First-principles data

Formula, Space group, Case, expt., Theory, Remark, Result
TiMoSeTe3, P3m1, -, -, rev-vdW-DF2, -, lattice constant a 3.577 Å; lattice constant c 13.52 Å
InGa2AlP4, Cm, "(0 1 0) face, 3.9-Å-thick slab", -, DFT (PBEsol), -, computed smallest direct gap 2.017 eV
ordered Mg0.5Hg0.5Te, R3m, "neutral mercury interstitial (Hg_i), 28 atoms per supercell", -, DFT (r2SCAN), -, largest shift of a host atom 0.267 Å
Ni2B, I4/mcm, "C substituting for B, 1 in 8", -, DFT (PBEsol), -, lattice constant a 4.898 Å; lattice constant c 4.240 Å; mean distance from the doped site to its 10 nearest neighbours 2.107 Å; change in volume per atom -0.162 %
PtPdGeSi, P21/m, -, -, DFT (PBE), -, density of states within about 0.4 eV of the Fermi level 0.282 states/eV per atom
CsCl-type FeCo, -, -, -, DFT (PBEsol), doubtful, density of states within about 0.4 eV of the Fermi level 0.739 states/eV per atom; spin polarisation near the Fermi level -56.93 %
B20 cobalt monogermanide, -, "silicon at the germanium position (Si_Ge), 1 out of 16", -, DFT-LDA, -, substitution energy -0.71 eV
Fe3MnPtNi, P4mm, "(110) surface, 5.4 Å film", -, DFT (PBEsol), -, surface energy 2.83 J/m2
TaFeSb, I-4m2, "neutral antisite tantalum on the iron sublattice (Ta_Fe), -0.5% biaxial epitaxial strain on (001) (ordered-phase indexing), 24-atom simulation cell, elemental phases as reference", -, DFT (PBEsol), -, defect formation energy 5.62 eV
Mn3Sn, -, "(0001) surface slab, roughly 8 Å in thickness, outermost Mn sites occupied by Ti", -, DFT (r2SCAN), -, net moment 0.80 μB/atom
ordered Hf0.5Zr0.5Si, Pmc21, "(0 1 0) face, 10.6-Å-thick slab", -, DFT (PBE), -, surface energy 2.27 J/m2
ordered GaSe0.625S0.375, P3m1, -, -, r2SCAN+D3(BJ), -, lattice constant a 3.689 Å; lattice constant c 31.80 Å
ordered Sn0.75Si0.25S2, -, "neutral antisite silicon on the tin sublattice (Si_Sn) (site 1 of 2) in a sheet, 24-site supercell, all Δμ = 0 relative to the elemental phases", -, DFT-LDA, doubtful: it includes the strain energy of another functional's geometry, defect formation energy -0.33 eV
niobium carbide, I4/mmm, -, -, DFT (r2SCAN), -, density of states within about 0.4 eV of the Fermi level 0.344 states/eV per atom
Ga2AuBi3, P6/mmm, "(11-20) surface, 10.9 Å film", -, DFT (PBEsol), doubtful, density of states within about 0.2 eV of the Fermi level 0.398 states/eV per atom
alpha-silver orthovanadate, -, -, "a = 10.176, b = 4.978, c = 10.214 Å (single crystal, 100 K, single-crystal X-ray diffraction, on the paper's own axes)", DFT (PBEsol), -, lattice constant a 9.869 Å; lattice constant b 5.000 Å; lattice constant c 10.04 Å; density 6.497 g/cm³; mean distance to the nearest neighbour 1.900 Å; β of the conventional cell 115.2 °